Calculated properties

* Cr2Na2PuS6 in C2/m: DFT (r2SCAN) volume 21 Å³ per atom
* Cu3La3Pd in Imm2: DFT (r2SCAN) volume 24 Å³ per atom
* Hf2ScSn in Cmcm: DFT (r2SCAN) volume 23 Å³ per atom
* InLa2Mg in Fm-3m: DFT (r2SCAN) volume 31 Å³ per atom
* CoMn2O24P6V3 in P1: r2SCAN+U volume 12 Å³ per atom
* Zn in R-3m: DFT (r2SCAN) volume 15 Å³ per atom [experiment: Zn (P63/mmc): volume = 15.21 Å³/atom (diffraction)]
* Sc5In2Bi in I4/mcm: DFT (r2SCAN) volume 24 Å³ per atom
* Sr2RhPtZn6 in Fm-3m: DFT (r2SCAN) volume 22 Å³ per atom